First-principles data

With MACE-MPA-0 (machine-learned potential), we obtain for monoclinic Ce2TaPO8 (space group #8) (remark: without LO-TO splitting) a highest optical phonon frequency at Γ of 770 cm⁻¹. Calculations on MnFe3Ni12 (space group P4/mmm) with MEAM (force field) (remark: without LO-TO splitting) yield a highest optical phonon frequency at Γ of 307 cm⁻¹. Calculations on Zn2SSe (space group R-3m) with DFT-PBE (remark: without LO-TO splitting) yield a highest optical phonon frequency at Γ of 223 cm⁻¹. When unstrained SiC (3-layer polytype, F-43m) is measured, the highest zone-centre phonon is 795 cm⁻¹ (Raman). Calculations on SiC (space group R-3m) (+1.6% uniaxial strain along [11-20], other dimensions held) with AM05 (remark: without LO-TO splitting) yield a highest optical phonon frequency at Γ of 927 cm⁻¹. With DFT (LDA), we obtain for tetragonal K2CdF2Cl2 (space group #123) (remark: without LO-TO splitting) a highest optical phonon frequency at Γ of 481 cm⁻¹. With DFT-PBEsol, we obtain for monoclinic HfZrTi2O8 (space group #8) (remark: without LO-TO splitting) a highest optical phonon frequency at Γ of 849 cm⁻¹. With PET-OMat-S (machine-learned potential), we obtain for tetragonal GaAl2 (space group #139) (4 GPa) (remark: without LO-TO splitting) a highest optical phonon frequency at Γ of 286 cm⁻¹. With BLYP, we obtain for tetragonal CdZnS2 (space group #115) (remark: without LO-TO splitting) a highest optical phonon frequency at Γ of 282 cm⁻¹. With DFT-PBE, we obtain for FeSb3 (space group Im-3) (remark: without LO-TO splitting) a highest optical phonon frequency at Γ of 258 cm⁻¹. With PET-OMat-S (machine-learned potential), we obtain for CuInSn (space group P3m1) (remark: without LO-TO splitting) a highest optical phonon frequency at Γ of 165 cm⁻¹. Calculations on hexagonal Ti2AlN3 (space group #186) (with the lattice vectors of In2AlN3) with MACE-MPA-0 (machine-learned potential) (remark: without LO-TO splitting) yield a highest optical phonon frequency at Γ of 409 cm⁻¹. Calculations on cubic Li3Sb (lithium antimonide) (space group #225) with PBE+D3 (remark: without LO-TO splitting) yield a highest optical phonon frequency at Γ of 354 cm⁻¹. With DFT-PBE, we obtain for trigonal ZnSnN2 (zinc tin nitride) (space group #156) (remark: without LO-TO splitting) a highest optical phonon frequency at Γ of 600 cm⁻¹. With MACE-MPA-0 (machine-learned potential), we obtain for rhombohedral YbZnS2 (space group #166) (remark: without LO-TO splitting) a highest optical phonon frequency at Γ of 296 cm⁻¹. Calculations on AlBN2 (space group P3m1) (+2.4% uniaxial strain along [0001], other dimensions held) with DFT-PBE (remark: without LO-TO splitting) yield a highest optical phonon frequency at Γ of 961 cm⁻¹. Calculations on rhombohedral CuInF4 (space group #166) with SevenNet-l3i5 (machine-learned potential) (remark: without LO-TO splitting) yield a highest optical phonon frequency at Γ of 371 cm⁻¹.